Computed values

formula & symmetry & case & measured & functional & calculated largest gap near EF [eV] & calculated energy gap between occupied and unoccupied states [eV] & net spin magnetisation per cell [μ_B] & maximum spin magnetic moment on a single atom [μ_B] \\
\hline
copper(I) tetraiodomercurate(II) & No. 111 & H_i (q = 0) defect, supercell of 28 atoms & Cu2HgI4 (I-42m): band gap 1.96 eV (film, optical measurement) & HSE06 & 1.224 & 1.224 & 1 & 0.222 \\